At the DFT (PBEsol) level, c-BAs (+1.5% biaxial strain in the (001) plane) shows a hole mass (harmonic mean over directions) of 0.219 m_e, an energy relative to the unstrained cell of 5.695 meV/atom and a mean in-plane stress, positive in tension of 4.410 GPa. At the DFT (PBEsol) level, InB3N4 in P-43m, #215 (remark: doubtful) shows a hole mass (harmonic mean over directions) of 1.043 m_e. At the DFT (PBEsol) level, ordered In0.5Al0.5N in P3m1, #156 shows a hole mass (harmonic mean over directions) of 0.402 m_e. According to DFT (PBEsol), hexagonal La2O2S has a hole mass (harmonic mean over directions) of 1.556 m_e. According to r2SCAN meta-GGA, ordered Mg0.5Zn0.5O in P-4m2, #115 has a hole mass (harmonic mean over directions) of 0.921 m_e. At the DFT (PBEsol) level, CdZn2SSe2 in I-4m2, #119 shows a hole mass (harmonic mean over directions) of 0.231 m_e, a shear modulus (Hill average) of 23.82 GPa, a Young's modulus (Hill average) of 63.62 GPa, an elastic constant C11 of 103.3 GPa and an elastic constant C12 of 33.97 GPa. According to PBE+D4, MgZn2SSe2 in I-4m2, #119 has a hole mass (harmonic mean over directions) of 0.342 m_e. According to DFT (PBEsol), fluorite CdF2 has a hole mass (harmonic mean over directions) of 2.744 m_e, a shear modulus (Hill average) of 31.68 GPa, a Young's modulus (Hill average) of 86.68 GPa, an elastic constant C11 of 181.8 GPa, an elastic constant C12 of 73.52 GPa and an elastic constant C44 of 21.78 GPa. In experiments on it, the shear modulus is 33 GPa, the C11 is 186 GPa (fluorite, single crystal, 300 K, ultrasonic), the C12 is 66.2 GPa (fluorite, single crystal, 295 K) and the C44 is 21.75 GPa. According to DFT (PBEsol), ordered Si0.5Ge0.5O2 in I4_1md, #109 has a hole mass (harmonic mean over directions) of 1.251 m_e, a shear modulus (Hill average) of 161.6 GPa, a Young's modulus (Hill average) of 400.9 GPa, a highest zone-centre vibration of the computed cell of 878.8 cm⁻¹, an energy of mixing from GeO2 and SiO2 in the P42/mnm structure of 24.49 meV/atom and a Poisson's ratio (Hill average) of 0.240. At the DFT-LDA level, rock-salt BaTe (-1% biaxial strain in the (110) plane) shows a hole mass (harmonic mean over directions) of 0.349 m_e, an energy relative to the unstrained cell of 1.734 meV/atom and a mean in-plane stress, positive in tension of -0.669 GPa. At the DFT (PBEsol) level, BN in F-43m, #216 shows a hole mass (harmonic mean over directions) of 0.520 m_e, a shear modulus (Hill average) of 390.0 GPa, a Young's modulus (Hill average) of 875.1 GPa, an elastic constant C11 of 792.3 GPa and an elastic constant C12 of 182.4 GPa. In experiments on BN (F-43m), the shear modulus is 405 GPa (cubic (c-BN)), the Young's modulus is 833 GPa (zincblende), the C11 is 820 GPa and the C12 is 190 GPa (cubic (c-BN)). According to DFT (PBE), GeSiC2 in R3m (+1.6% biaxial strain in the (0001) plane) has a hole mass (harmonic mean over directions) of 0.364 m_e, an energy relative to the unstrained cell of 8.417 meV/atom and a mean in-plane stress, positive in tension of 6.924 GPa. At the r2SCAN+D3(BJ) level, ordered Ga0.5Al0.5N in P3m1, #156 (-1.2% biaxial strain in the (0001) plane) shows a hole mass (harmonic mean over directions) of 0.611 m_e. According to GLLB-SC, TiSi2C3 in I-4m2, #119 (+1% biaxial strain in the (001) plane) has a hole mass (harmonic mean over directions) of 0.781 m_e. At the optB86b-vdW level, BeCdSSe in P3m1 (-2.25% biaxial strain in the (0001) plane, other dimensions held) shows a hole mass (harmonic mean over directions) of 0.331 m_e, an energy relative to the unstrained cell of 9.217 meV/atom and a mean in-plane stress, positive in tension of -3.058 GPa. According to PBE+SOC, Ga2AlN3 in P3m1, #156 has a hole mass (harmonic mean over directions) of 0.448 m_e. At the WC level, zinc-blende AlAs in F-43m (-1.6% biaxial strain in the (110) plane) shows a hole mass (harmonic mean over directions) of 0.238 m_e. At the DFT (PBEsol) level, In2AlPAs2 in I-4m2, #119 (on the lattice of In2GaPAs2) shows a hole mass (harmonic mean over directions) of 0.109 m_e. At the DFT (PBE) level, ordered In0.5Al0.5P in P3m1, #156 (-4.5% biaxial strain in the (0001) plane) shows a hole mass (harmonic mean over directions) of 0.294 m_e, an energy relative to the unstrained cell of 49.46 meV/atom and a mean in-plane stress, positive in tension of -7.909 GPa. At the DFT-LDA level, wurtzite MgO in P6_3mc, #186 (on the lattice of ZnO) shows a hole mass (harmonic mean over directions) of 1.065 m_e. According to DFT (PBE), 3C-SiC in F-43m (+1.8% shear strain between [001] and [110]) has a hole mass (harmonic mean over directions) of 0.515 m_e. Measurements on unstrained SiC (3C, F-43m) find a hole mass of 0.45 m_e. According to DFT-LDA, MgZn2Te3 in P3m1, #156 (on the lattice of MgCd2Te3) has a hole mass (harmonic mean over directions) of 0.191 m_e. At the DFT (PBE) level, B3 ZnO (-2% biaxial strain in the (001) plane) shows a hole mass (harmonic mean over directions) of 0.398 m_e. When unstrained ZnO (wurtzite, P63mc) is measured, the hole mass is 0.59 m_e. At the DFT-LDA level, Ba2AlGaSi2H2 in Cm shows a hole mass (harmonic mean over directions) of 0.636 m_e and an energy of mixing from BaGaSiH and BaAlSiH in the P3m1 structure of 1.046 meV/atom.